DFT results

DFT (PBE) predicts that a sheet of WSSe (+1% biaxial strain in its plane) has a conduction band minimum below the vacuum level of 3.89 eV.
DFT (PBE) predicts that Ta2ScLaO8 in P2 (remark: doubtful) has an electron band mass of 2.57 mₑ.
DFT (PBEsol) predicts that Mg3Zn5S4Se4 in Pm (+1.5% uniaxial strain along [010]) has an orientationally averaged effective hole mass (harmonic average) of 0.417 mₑ, a strain-induced change in total energy of 0.956 meV/atom and an axial stress under uniaxial loading (tensile positive) of 0.985 GPa.
DFT (PBE) predicts that BaCaSn2O6 in Fm-3m has an atomic volume of 14.1 A^3/atom.
DFT (PBE) gives Ba2TiSnO6 in P4/mmm an electron band mass of 0.39 mₑ.
GFN1-xTB (tight binding) predicts that a free-standing 2D crystal of MoWS4 (biaxially strained in plane by -1%) has a strain-induced change in total energy of 2.362 meV/atom and an average in-plane stress (tensile positive) of -1.281 N/m.
HSE06@PBE predicts that Cs2Sn4Cl5Br5 in Cm has a calculated band gap of 3.80 eV.
r2SCAN+rVV10 gives Zn5MgO6 in C222 (+3% uniaxial deformation along [001], cell otherwise fixed) an electron band mass of 0.21 mₑ.
rev-vdW-DF2 gives PbO (lead(II) oxide) in Pmn21 a longest center-to-vertex distance in the Pb coordination polyhedron of 2.412 Å.
r2SCAN meta-GGA gives Al2AsN in Cm (-1% (010) biaxial strain) a calculated band gap of 0.36 eV.
r2SCAN meta-GGA predicts that Cd4S2SeTe in P3m1 has an atomic volume of 28.6 A^3/atom.
MACE-MPA-0 (machine-learned potential) gives BaSrRu2O6 in Amm2 (+3% uniaxial strain along [100], other dimensions held) a strain-induced change in total energy of 8.994 meV/atom and an axial stress under uniaxial loading (tensile positive) of 6.987 GPa.
DFT (PBE) gives MgGeO3 (magnesium metagermanate) in C2/m a calculated minimum direct band gap of 2.783 eV. In the lab, MgGeO3 (Pbca) shows an optical gap of 5.68 eV (polycrystal, 295 K, diffuse reflectance).
r2SCAN+D3(BJ) predicts that AuKTe5 in Ibam has a calculated band gap of 0.63 eV.
DFT-LDA gives GaBNP in P-6m2 (+1% (0001) biaxial strain) an atomic volume of 15.3 A^3/atom.
DFT (PBEsol) gives MnIr in P4/mmm (remark: not the ground state) a net magnetic moment μ of 0.52 μ_B/atom.
MACE-MPA-0 (machine-learned potential) predicts that Mg2CdZn2O5 in R3m has a C44 of 29.91 GPa, a ν_VRH of 0.345, an aggregate compressional wave velocity VP of 5.740 km s⁻¹, a transverse wave speed cT in a polycrystalline solid of 2.793 km s⁻¹ and a Debye temperature (elastic) of 395.9 K.
Stillinger-Weber (force field) gives Zn3Cd3STe5 in P3m1 a GH of 21.94 GPa, a Young's modulus (Voigt–Reuss–Hill average) of 57.35 GPa, a C11 of 81.69 GPa, a C12 of 35.64 GPa, a C13 of 32.17 GPa and a C33 of 82.14 GPa.
PET-OMAD-S (machine-learned potential) gives InPO4 in Pnma (+2.4% uniaxial strain along [010], other dimensions held) a strain-induced change in total energy of 3.474 meV/atom and an axial stress under uniaxial loading (tensile positive) of 3.598 GPa.
DFT (PBE) predicts that CrWO4 in Cmmm has a lattice constant a of 6.568 Å, a cell parameter along the b axis of 6.801 Å, a c lattice constant of 2.880 Å, a ρ_calc of 7.740 g cm⁻³, a mean distance to the closest neighbouring atom of 1.957 Å and a shortest bond length from O to its first coordination sphere of 1.930 Å.
CHGNet 0.3.0+D3(BJ) (machine-learned potential) predicts that SnGa2CdO6 in P-3m1 (+2% (0001) biaxial strain) has an atomic volume of 12.0 A^3/atom.
DFT (PBE) predicts that GaReMg4 in F-43m has a D(E) averaged from about 0.2 eV below to about 0.2 eV above EF of 1.001 states/eV per atom.
DFT-LDA gives AgCo2Ir in P3m1 a D(E) averaged from about 0.2 eV below to about 0.2 eV above EF of 0.916 states/eV per atom, an average electron speed at the Fermi level of 3.190 10⁵ m/s, a spin polarisation near the Fermi level of -8.54 % and a maximum spin magnetic moment on a single atom of 1.702 μB.
r2SCAN+rVV10 predicts that HfTa2NbC4 in Cm (remark: doubtful: it includes the strain energy of another functional's geometry) has a ΔHf of -0.84 eV atom⁻¹.
DFT (PBE) predicts that a sheet of VS2 (+1% biaxial strain in its plane) (remark: doubtful: the gap is so narrow that the bands may be crossed or inverted) has a calculated band gap of 0.08 eV.
DFT (PBEsol) gives ZnMg7Se6Te2 in Amm2 (remark: doubtful) an orientationally averaged effective hole mass (harmonic average) of 0.678 mₑ.
DFT (PBEsol) predicts that HfZrSr2O6 in Fm-3m has a calculated band gap of 3.50 eV.
r2SCAN meta-GGA predicts that MoWN2 in Pmm2 (+0.75% uniaxial strain parallel to [010]) has a lattice constant a of 2.854 Å, a cell parameter along the b axis of 2.895 Å, a c lattice constant of 4.953 Å, a ρ_calc of 12.49 g cm⁻³, a mean distance to the closest neighbouring atom of 2.174 Å and a shortest bond length from W to its first coordination sphere of 2.156 Å.
PBEsol+D3(BJ) predicts that gray selenium (Se) (-2% uniaxial strain parallel to [0001]) has an orientationally averaged effective hole mass (harmonic average) of 0.223 mₑ. In experiments on unstrained Se (trigonal, P3121), the hole mass is 1.4 m_e (density-of-states).
DFT (PBE) predicts that a sheet of PtSSe has a conduction band minimum below the vacuum level of 4.40 eV.
r2SCAN meta-GGA predicts that CsCa4AsO3 in P-6m2 has a ρ_calc of 3.037 g cm⁻³, a mean distance to the closest neighbouring atom of 2.405 Å, a lattice constant a of 7.424 Å, a c lattice constant of 4.767 Å and an average of the 12 shortest interatomic distances from the Cs site of 3.234 Å.
EAM (force field) predicts that Al3CuCo2W2 in Pmmm (-0.75% (100) biaxial strain) (remark: doubtful: it relaxed to a cell whose proportions differ from the given one's by over 8%) has an atomic volume of 14.6 A^3/atom.